Calculated properties

According to r2SCAN+rVV10, the (001) surface of NdCuBi2 [P4/nmm] has a specific surface energy of 0.9 J/m2.

According to r2SCAN meta-GGA, Nb4TiS4 [No. 166] has a magnetic moment per atom of 0.0 Bohr magnetons per atom.

At the HSE06+D3 level, aluminum monotelluride (AlTe) [No. 194] shows an atomic volume of 29 A^3/atom.

According to r2SCAN, against HSE06's band edges, N on O's site in α-SrSiO3 [C2/c] has a defect donor level below the conduction band edge of 6.01 eV, an acceptor energy level E_A measured from the top of the valence band of 2.47 eV and a depth of the deepest N level of 2.47 eV.

According to HSE06 hybrid DFT, BeCN2 [No. 14] has a calculated lowest direct bandgap of 3.07 eV.

According to r2SCAN meta-GGA, Hf5O9S [No. 14] (face: (5 1 1)) has a ⟨γ⟩_Wulff of 0.93 J/m2, an area fraction of the dominant facet family in the Wulff shape of 53 %, a particle flatness (Wulff model) of 2.9, an elongation of the equilibrium crystal shape of 1.12, an ECS sphericity of 0.74 and an E_f of a 5 nm nanoparticle of -3.459 eV/atom.

According to r2SCAN meta-GGA, a (112)-oriented VNa2KO4 surface [No. 121] has a specific surface energy of 0.6 J/m2.

According to r2SCAN meta-GGA, Ta2RhAu [P4/nmm] has a B_0 of 214 GPa.

At the DD-r2SCANH with spin-orbit coupling level, SnZn3As2Te2 [No. 115] shows a calculated E_g of 1.0 eV.

At the r2SCAN+U level, Ca10NiCr9O40 [No. 5] (remark: the magnetic order is undecided) shows a magnetic moment per atom of 0.1 Bohr magnetons per atom.

At the r2SCAN+rVV10 level, CuAu-I-type Ga2SbAs shows a crystallographic density D_x of 5.49 g/cm3, a formation energy ΔE_cp relative to the most competing phases of 35 meV per atom and a cohesive energy of 3.27 eV/atom.

At the r2SCAN meta-GGA level, SrO [P4/mnc] shows a crystallographic density D_x of 4.75 g/cm3, a formation energy ΔE_cp relative to the most competing phases of 106 meV per atom and a cohesive energy of 5.19 eV/atom. Experiment gives SrO (rock salt, Fm-3m) a density of 4.99 g/cm³ (300 K, X-ray density) and a cohesive energy of 239.8 kcal/mol.

At the r2SCAN+rVV10 level, wolframite-type nickel molybdate shows a crystallographic density D_x of 5.83 g/cm3, a formation energy ΔE_cp relative to the most competing phases of -83 meV per atom and a cohesive energy of 5.60 eV/atom.

At the r2SCAN meta-GGA level, a (311)-oriented CuNa11C12O12N12 surface [No. 5] shows a specific surface energy of 0.4 J/m2.

According to HSE06 hybrid DFT, NaBiTeS [F-43m] has a calculated E_g of 2.0 eV.

According to r2SCAN meta-GGA, the (11-22) surface of InGa3Sb3As [P63mc] has a specific surface energy of 0.6 J/m2.

According to r2SCAN meta-GGA, Mg13Sr6Sb13 [No. 147] has an atomic volume of 31 A^3/atom.

At the HSE06 hybrid DFT level, Mn2MgBaKAs3 [No. 129] shows a calculated E_g of 1.4 eV.

According to r2SCAN+U, Ni7Al2O10 [Pmma] has a site magnetic moment (max.) of 1.66 μ_B, a magnetization of 0.00 T and a min(E_non-FM) − E_FM of -102 meV per magnetic atom.

According to the study of a defect (r2SCAN+rVV10, against HSE06's band edges), H in an interstitial position in TiPbI6 [No. 2] has an E_f(H_i⁺, E_F = E_VBM) of 0.24 eV and a defect formation energy at mid-gap under the most favorable growth conditions of 1.09 eV.

At the r2SCAN+rVV10 level, Ta4TeS7 [No. 186] shows an E_f of -1.1 eV/atom.

At the r2SCAN meta-GGA level, YO(OH) [P21/m] shows a magnetic moment per atom of 0.0 Bohr magnetons per atom.

At the r2SCANh level, ReV7Ta7BiO40 [No. 8] shows a calculated E_g of 3.3 eV.

At the r2SCAN meta-GGA level, Hf2Rb4B7N7F12 [No. 143] shows a B_0 of 45 GPa.

According to r2SCAN meta-GGA, Pa3Si [No. 194] has a magnetic moment per atom of 0.0 Bohr magnetons per atom.

According to PBEsol, at the ground state's structure, Gd4LuSc3O12 [P-1] (site: Gd1) has an estimated energy of the trivalent cerium 5d state below the bottom of the conduction band of 0.79 eV.

According to r2SCAN meta-GGA, IrMn2B5 [No. 164] has a magnetic moment per atom of 0.0 Bohr magnetons per atom.

According to r2SCAN meta-GGA, Ta2TiO7 [No. 46] has an E_f of -3.1 eV/atom.

According to HSE06 hybrid DFT, Zn3WN4 [P63mc] has a calculated E_g of 3.9 eV. Experiment gives Zn3WN4 (Pmn21) a band gap of 4.0 eV (powder, diffuse reflectance).

According to r2SCAN+rVV10, chalcopyrite copper gallium telluride [No. 122] has a crystallographic density D_x of 6.00 g/cm3, a formation energy ΔE_cp relative to the most competing phases of -33 meV per atom and a cohesive energy of 3.36 eV/atom. As measured, it has a density of 5.99 g/cm³ (chalcopyrite) and a cohesive energy of 3.239 eV per atom (heat of atomization).

According to r2SCAN meta-GGA, W7KSi6N18 [No. 12] has an atomic volume of 12 A^3/atom.

According to r2SCAN meta-GGA, scheelite-type lutetium orthovanadate has a rigidity modulus of 67 GPa and a Young modulus of 177 GPa.